Task: estimate the PET-OMat-S (machine-learned potential) result for Sc3Y4 (I4/mmm).
Answer: volume per atom 29 Å3/atom

Task: estimate the MACE-MPA-0 (machine-learned potential) result for AlCo2Fe2 (R-3m).
Answer: volume per atom 12 Å3/atom

Q: What does r²SCAN+SOC give for HfZr5N5 (C2/m)?
A: The volume per atom is 13 Å3/atom.

Task: estimate the PET-MAD-S 1.6+D3(BJ) (machine-learned potential) result for In3AlSe10 (P1).
Answer: volume per atom 27 Å3/atom

Task: estimate the r2SCAN meta-GGA result for Ga2SbAs (Cm).
Answer: volume per atom 26 Å3/atom

Q: What does DFT (PBEsol) give for SnInTi4 (P-6m2)?
A: The volume per atom is 18 Å3/atom.

Q: What does DFT (PBEsol) give for Al2SiSe (I-42d)?
A: The volume per atom is 23 Å3/atom.

Q: What does PET-MAD-S 1.6 (machine-learned potential) give for Ag2Pd5Zr (I4/mmm)?
A: The volume per atom is 16 Å3/atom.

Task: estimate the DFT (PBEsol) result for Pb4CaTe5 (I4/m).
Answer: volume per atom 33 Å3/atom

Q: What does r2SCAN meta-GGA give for La3Pd2Sn4 (C2/m)?
A: The volume per atom is 27 Å3/atom.

Q: What does r2SCAN meta-GGA give for CoNi2Pt2 (C2)?
A: The volume per atom is 13 Å3/atom.

Q: What does DFT (PBEsol) give for MgTe (Pmmn)?
A: The volume per atom is 36 Å3/atom.
In experiments on MgTe (P63mc), the volume is 33.00 Å³/atom (diffraction).

Q: What does r2SCAN meta-GGA give for AlHgSCl (P3m1) (remark: doubtful: it relaxed to a cell whose proportions differ from the given one's by over 8%)?
A: The volume per atom is 27 Å3/atom.

Task: estimate the HSE06 hybrid DFT result for InGa2As3 (C2221).
Answer: volume per atom 25 Å3/atom

Task: estimate the DFT (PBEsol) result for Ag8Ta (I4/mmm).
Answer: volume per atom 17 Å3/atom

Q: What does DFT (PBEsol) give for InGa5Sb3Bi2As (Pmm2)?
A: The volume per atom is 29 Å3/atom.

Task: estimate the DFT (PBEsol) result for TiGe2 (titanium digermanide) (P6222).
Answer: volume per atom 15 Å3/atom
Measurements on TiGe2 (Fddd) find a volume of 15.97 Å³/atom (diffraction).

Q: What does DFT (PBEsol) give for YFe2BSi (I4mm) (remark: doubtful: it relaxed to a cell whose proportions differ from the given one's by over 8%)?
A: The volume per atom is 13 Å3/atom.

Q: What does r2SCAN meta-GGA give for HfCa6Se8 (Fm-3m)?
A: The volume per atom is 27 Å3/atom.

Q: What does DFT (PBEsol) give for Sn2SiSeS3 (Cm)?
A: The volume per atom is 26 Å3/atom.

Task: estimate the DFT (PBEsol) result for SnCeS4 (P4/mmm).
Answer: volume per atom 22 Å3/atom

Q: What does rev-vdW-DF2 give for Sn4Cd2SeS5 (Amm2)?
A: The volume per atom is 24 Å3/atom.

Q: What does r²SCAN+D3(BJ) give for GeS (germanium monosulfide) (Cmcm)?
A: The volume per atom is 24 Å3/atom.
As measured, GeS (Pnma) has a volume of 20.48 Å³/atom (diffraction).

Task: estimate the HSE06 hybrid DFT result for Co2P2O7 (cobalt pyrophosphate) (P21/c) (remark: not the ground state).
Answer: volume per atom 11 Å3/atom
Experimentally, it has a volume of 10.72 Å³/atom (293 K, diffraction).